Simulation summary

InGaO3 (R32) | revTPSS | calculated energy band gap: 1.56 eV [experiment: InGaO3 (β-Ga2O3 type, C2/m): band gap 3.3 eV (approximate)]
gamma-triphosphorus pentanitride (Imm2) | WC | calculated energy band gap: 2.53 eV [experiment: P3N5 (amorphous): optical gap 5.1 eV (film, approximate value)]
CuPt-ordered Ga2PAs | LDA | calculated energy band gap: 1.00 eV [experiment: Ga2PAs (alloy, F-43m): band gap 2.0 eV (300 K)]
Sr2TiZnO6 (P4/mmm) | GGA-PBE | calculated energy band gap: 0.00 eV
ZnPb (P-6m2), same cell size and shape as CdPb | PBE+D3(BJ)+SOC | calculated energy band gap: 0.00 eV
MgSnGe2Sb4 (Cm) | r²SCAN | calculated energy band gap: 0.00 eV
NbVO5 (Cm) | HSEsol | calculated energy band gap: 3.03 eV
CdFePBr, nanosheet | LDA (remark: not the ground state) | calculated energy band gap: 0.00 eV
baddeleyite-type TaNO, -2.4% axial strain in the [001] direction | GGA-PBE | calculated energy band gap: 1.86 eV [experiment: unstrained TaNO (P21/c): band gap 2.4 eV]
β-silicon nitride, ε_biax = -1% in the (10-10) plane | HSE06@PBE | calculated energy band gap: 5.98 eV [experiment: unstrained Si3N4 (amorphous): band gap 5.0 eV (approximate value)]
4H-silicon carbide, uniaxial strain ∥ [1-100]: +2.4%, transverse dimensions constant | HSE | calculated energy band gap: 3.05 eV [experiment: unstrained SiC (4H, P63mc): band gap 3.2 eV (300 K)]
SrSnSe2 (R-3m) | r²SCAN+rVV10 | calculated energy band gap: 1.34 eV